Q: What does HSE06+D3(BJ) give for C<sub>5</sub>H<sub>5</sub>BO<sub>4</sub> [P2<sub>1</sub>/c, #14] (ε<sub>biax</sub> = +2.4% in the (001) plane)?
A: The computed E<sub>g</sub> (direct) is 3.761 eV and the harmonic average of the effective mass of holes over crystal directions is 2.828 m_0.

Task: estimate the r2SCANh result for C<sub>3</sub>H<sub>5</sub>AuClN [P2<sub>1</sub>/m, #11] (under 0.5 GPa).
Answer: computed bandgap energy 4.32 eV

Task: estimate the hybrid DFT (HSE06) result for ZnAlNO [Pmc2<sub>1</sub>, #26].
Answer: computed bandgap energy 3.43 eV

Task: estimate the rMS-RPBEl result for V<sub>2</sub>FeCo [P4/mmm, #123] (fixed Ti<sub>2</sub>FeCo cell).
Answer: D(E) averaged from about 0.2 eV below to about 0.2 eV above E<sub>F</sub> 1.061 states/eV per atom, mean carrier speed at the Fermi energy 2.177 10⁵ m/s, degree of spin polarisation around E<sub>F</sub> 62.93 % and maximum site-projected spin moment 1.516 Bohr magnetons

Q: What does HSE06+D3(BJ) give for C<sub>8</sub>H<sub>8</sub>N<sub>2</sub>O<sub>2</sub> [C2/c, #15] (remark: doubtful)?
A: The harmonic average of the effective mass of holes over crystal directions is 4.043 m_0.

Q: What does rigid-ion Morse (force field) give for K2NiF4-type Ca<sub>2</sub>GeO<sub>4</sub> [I4/mmm, #139] (+1.5% strain applied along the [110] axis)?
A: The E<sub>strain</sub> is 1.908 meV/atom and the uniaxial normal stress (compression negative) is 3.426 GPa.

Q: What does optB88-vdW give for C1 Co1 La2 Ni1 [P4/mmm, no. 123]?
A: The D(E) averaged from about 0.2 eV below to about 0.2 eV above E<sub>F</sub> is 0.587 states/eV per atom.

Task: estimate the v2-sregTM result for GdHgAsO [P4/nmm, #129].
Answer: harmonic average of the effective mass of holes over crystal directions 0.250 m_0 and maximum site-projected spin moment 6.778 Bohr magnetons

Q: What does DFT-PBEsol give for RhCo<sub>3</sub>Ni<sub>2</sub> [Amm2, #38]?
A: The lowest optical-branch frequency at the BZ center (negative for an imaginary mode) is 120.0 1/cm.

Task: estimate the DFT (r2SCAN) result for TiRuAl [Amm2, #38] (-3% strain applied along the [001] axis).
Answer: D(E) averaged from about 0.4 eV below to about 0.4 eV above E<sub>F</sub> 0.959 states/eV per atom, E<sub>strain</sub> 8.974 meV/atom and uniaxial normal stress (compression negative) -6.117 GPa

Q: What does LAK give for FeIr<sub>6</sub>Cu [P4/mmm, #123] (-3.6% strain applied along the [110] axis)?
A: The D(E) averaged from about 0.2 eV below to about 0.2 eV above E<sub>F</sub> is 0.874 states/eV per atom, the degree of spin polarisation around E<sub>F</sub> is -6.45 % and the maximum site-projected spin moment is 3.319 Bohr magnetons.

Q: What does HSE12 give for Sr<sub>2</sub>CdO<sub>3</sub> [I4/mmm, #139]?
A: The computed E<sub>g</sub> (direct) is 3.579 eV.

Task: estimate the hybrid DFT (HSE06) result for CrFCl2 [Immm] (+2% biaxial strain in the (001) plane, other dimensions held) (remark: doubtful: the k-points may have missed a band edge, or a crossing of bands).
Answer: electron band mass 1.15 m_0

Task: estimate the HSE12s result for Sr<sub>4</sub>ZnCdPb<sub>4</sub>O<sub>2</sub>S<sub>12</sub> [P-4, #81].
Answer: bulk modulus 40 GPa

Q: What does hybrid DFT (HSE06) give for La2Au6Al [P-3m1] (-1.6% uniaxial strain along [0001]) (remark: doubtful)?
A: The E<sub>strain</sub> is 1.275 meV/atom.

Task: estimate the DFT (r2SCAN) result for GaSeS [P1, #1] (remark: doubtful).
Answer: static ε<sub>r</sub> 9.7

Task: estimate the PET-OMAD-S (machine-learned potential) result for CsCuAs [C2/m, #12].
Answer: mean atomic volume 29.8 Å3/atom

Task: estimate the DFT (r2SCAN) result for W<sub>3</sub>FeS<sub>4</sub> [P-1, #2].
Answer: formation energy from the elements -0.50 eV/atom

Task: estimate the DFT (r2SCAN) result for SrCuCl4 [I4/mcm].
Answer: net magnetization 0.17 μB per atom

Task: estimate the DFT (r2SCAN) result for Na<sub>2</sub>O [Fd-3m, #227].
Answer: mean atomic volume 40.9 Å3/atom
Experiment gives Na2O (Fm-3m) a volume of 14.25 Å³/atom (diffraction).

Task: estimate the DFT-PBEsol result for Fe<sub>6</sub>GaGe<sub>2</sub> [P-62m, #189] (remark: without LO-TO splitting).
Answer: highest phonon wavenumber at q = 0 (without LO–TO splitting) 306 1/cm

Q: What does BEEF-vdW give for Sc<sub>6</sub>CoNi [Fmmm, #69]?
A: The D(E) averaged from about 0.4 eV below to about 0.4 eV above E<sub>F</sub> is 1.386 states/eV per atom.

Task: estimate the DFT (r2SCAN) result for HfTiP [P-62m, #189] (under uniaxial strain of +1% in the [11-20] direction, other dimensions fixed).
Answer: mean distance to the closest neighbouring atom 2.590 Å, shortest center-to-vertex distance in the Hf coordination polyhedron 2.736 Å and distance from Hf to its farthest first-shell neighbor 3.039 Å

Task: estimate the MACE-MPA-0 (machine-learned potential) result for Al6 Ir1 Ni1 Ti4 [Imm2, no. 44].
Answer: bulk modulus 141 GPa